First-principles data

Ga3AlN4 (P3m1) | r2SCAN | calculated Eg^dir 2.801 eV; vs expt.: Ga3AlN4 (alloy, P63mc): band gap = 3.95 eV (film, 106 nm, 300 K, spectroscopic ellipsometry)
monoclinic Co₂AgCu (#8) | PBEsol | density of states N(E) averaged over approximately EF ± 0.2 eV 0.900 states/eV per atom | average Fermi velocity 2.940 10⁵ m/s | degree of spin polarisation around EF -62.79 % | maximum local spin moment 1.645 Bohr magnetons